DFT results

When the (11-20) surface of KO3Br (R3m) (15.1 Å film) is calculated with r²SCAN, the calculated minimum direct band gap is 4.558 eV.
We ran PBE on a (110)-oriented surface of theta-Al$_2$O$_3$ (11.4 Å thick) and found that its conduction band minimum below the vacuum level is 3.15 eV. In experiments on Al2O3 (phase not stated), the electron affinity is 1.92 eV.
When the (100) surface of In2AlAs3 (I-4m2) (10.5 Å film) is calculated with optB88-vdW (remark: doubtful: it includes the strain energy of another functional's geometry), the surface formation energy is 0.71 J m⁻².
When a two-dimensional structure of Cd$_2$ZnCl$_6$ (C2/m) (layer number N = 1) is calculated with PBEsol+D3(BJ) (remark: doubtful), the harmonic average of the effective mass of holes over crystal directions is 1.137 m_e.
We ran PBE+D3(BJ) on substitutional Bi on the Sn site in ordered Sn$_{0.25}$Si$_{0.75}$C (P-43m) (1 in every 8 substituted) and found that its calculated maximum gap around the Fermi energy is 1.840 eV and its calculated E$_{LUMO}$ − E$_{HOMO}$ is 0.000 eV.
When the (100) surface of Y2Pd2Pb (P4/mbm) (11.6 Å film) is calculated with PBEsol, the DOS near E$_F$ (about ±0.2 eV) is 0.532 states/eV per atom.
When YScTa$_2$O$_8$ (P2) is calculated with mBJ (remark: doubtful), the harmonic average of the effective mass of holes over crystal directions is 3.342 m_e.
When a (11-20) film of Sb (about 9 Å thick, with Sn for the outermost Sb) is calculated with PW91, the DOS near E$_F$ (about ±0.2 eV) is 0.513 states/eV per atom.
We ran HSE06@PBE on the (100) surface of SnCO4 (I-4) (7.3 Å film) and found that its conduction band minimum below the vacuum level is 5.22 eV.
When SrFe$_2$As$_2$ (I4/mmm) is calculated with PET-OMat-S (machine-learned potential), the volume is 18.4 A^3/atom. In experiments on it, the volume is 19.04 Å³/atom (diffraction).
We ran PBEsol+D3(BJ) on a neutral Te vacancy defect (next to 1 Bi and 2 Sb) in a sheet of Bi$_2$InSbTe$_6$ (20-atom supercell) (remark: doubtful) and found that its valence band maximum below the vacuum level is 4.65 eV.
We ran r²SCAN on the neutral Cu interstitial in zinc-blende GaAs (F-43m) (32-atom simulation cell, Ga-rich chemical potentials) (remark: doubtful) and found that its formation energy E$_f$ is 2.36 eV.
When the (111) surface of L12 Pd3Fe (Pm-3m) (8.8 Å film) is calculated with LDA (VWN), the magnetization M is 1.05 μB per atom.
When Rb substituting for Cs in CsKAgGaF6 (F-43m) (1 in 4) is calculated with PBE+D3(BJ) (remark: doubtful: it includes the strain energy of another functional's geometry), the energy of substitution is 0.08 eV.
We ran rev-vdW-DF2 on a two-dimensional structure of orthorhombic GeSe (thickness of 3 layers) (remark: doubtful) and found that its energy of cleavage is 0.47 J m⁻².
We ran LDA on a (010)-oriented surface of CoNiGe$_2$ (Pmn2$_1$) (16.0 Å thick) and found that its calculated band gap is 0.00 eV.